formula  space group  case  method  remark  result  experiment
VO  P4/nmm  (001) surface, 4.5 Å film  PBEsol  doubtful  largest local magnetic moment (spin contribution) 1.660 Bohr magnetons  -
Li2 Mn1 O6 Te1  #5  -  vdW-DF-cx+U  -  largest local magnetic moment (spin contribution) 3.091 Bohr magnetons  -
V8AlGe2 (vanadium aluminum germanide)  #12  (001)-oriented surface, 11.2 Å thick layer  r²SCAN  doubtful  largest local magnetic moment (spin contribution) 2.373 Bohr magnetons  -
MgMnF4 (magnesium manganese fluoride)  #15  (001)-oriented surface, 5.5 Å thick layer  r2SCAN+rVV10  -  largest local magnetic moment (spin contribution) 4.403 Bohr magnetons  -
rhombohedral SmOF  -  -  r2SCAN+SOC  -  largest local magnetic moment (spin contribution) 4.785 Bohr magnetons; maximum on-site orbital magnetic moment (absolute value) 0.527 Bohr magnetons  -
Br1 Ca1 I2 Rb1  #11  substitutional Se impurity at the Br site, substituted fraction x = 1/6  r²SCAN  doubtful: the result may have an error that comes from the set-up or the analysis  largest local magnetic moment (spin contribution) 0.678 Bohr magnetons  -
LaVO3  -  (100) film, about 8 Å thick, with Se for the outermost O  HSE06  -  largest local magnetic moment (spin contribution) 1.605 Bohr magnetons  -
Rb4IrO4 (rubidium iridium oxide)  #12  -  r2SCAN+rVV10  -  largest local magnetic moment (spin contribution) 1.360 Bohr magnetons  -
Ruddlesden-Popper Ba2SnO4  -  substitutional Na impurity at the Sn site, substituted fraction x = 1/5  v2-sregTM  doubtful: differences from other cells or methods may come from unequal k-meshes, smearings or other settings  largest local magnetic moment (spin contribution) 0.534 Bohr magnetons  -
Zn2VO4 (zinc vanadium oxide)  #12  (100)-oriented surface, 10.2 Å thick layer  HSE06  -  largest local magnetic moment (spin contribution) 0.865 Bohr magnetons  -
KNa2CrO4 (potassium sodium chromium oxide)  #121  (100)-oriented surface, 5.7 Å thick layer  r2SCAN+rVV10  -  largest local magnetic moment (spin contribution) 0.805 Bohr magnetons  -
Ca2RhF8 (calcium rhodium fluoride)  #12  (001)-oriented surface, 4.2 Å thick layer  r²SCAN  -  largest local magnetic moment (spin contribution) 0.632 Bohr magnetons  -
Hf2Ti2VSe10 (hafnium titanium vanadium selenide)  #12  -  HSEsol  -  largest local magnetic moment (spin contribution) 1.722 Bohr magnetons  -
Ni2 O4 Si1  #227  substitutional Pd impurity at the Ni site, substituted fraction x = 1/8  HSE06  -  largest local magnetic moment (spin contribution) 1.727 Bohr magnetons  -
FrMnCl3 (francium manganese chloride)  #194  -  BEEF-vdW  -  largest local magnetic moment (spin contribution) 4.469 Bohr magnetons  -
thortveitite-type Y2Si2O7  -  substitutional Nb impurity at the Si site, substituted fraction x = 1/6  PBEsol  doubtful: two programs disagree under PBEsol  largest local magnetic moment (spin contribution) 0.405 Bohr magnetons  -
Na6CoSe4 (sodium cobalt selenide)  #186  -  r²SCAN  -  largest local magnetic moment (spin contribution) 2.419 Bohr magnetons  -
SrV3O8 (strontium vanadium oxide)  #12  -  HSE06  -  largest local magnetic moment (spin contribution) 0.828 Bohr magnetons  -
Mn2NiO8 (manganese nickel oxide)  #147  free-standing 2D crystal, 3L  HISS  -  largest local magnetic moment (spin contribution) 1.674 Bohr magnetons  -
YFeF6 (yttrium iron fluoride)  #12  (100)-oriented surface, 13.1 Å thick layer  HISS  -  largest local magnetic moment (spin contribution) 4.329 Bohr magnetons  -
O7 Si2 Ti1 Y1  #5  -  r2SCAN+D3(BJ)  -  largest local magnetic moment (spin contribution) 0.769 Bohr magnetons  -
Cu3Nb2O8 (copper niobium oxide)  #2  -  r²SCAN  not the ground state  largest local magnetic moment (spin contribution) 0.681 Bohr magnetons  ordered moment 0.89 μB (for Cu, the larger of two copper sites' moments, at 1.6 K, by neutron diffraction, on a powder)
C4 Hg1 Mn1 N4 Se4  #1  substitutional P impurity at the Se site, substituted fraction x = 1/8  LDA  -  largest local magnetic moment (spin contribution) 4.596 Bohr magnetons  -
Ag2PbMnCl6 (silver lead manganese chloride)  #148  -  GAM  -  largest local magnetic moment (spin contribution) 4.550 Bohr magnetons  -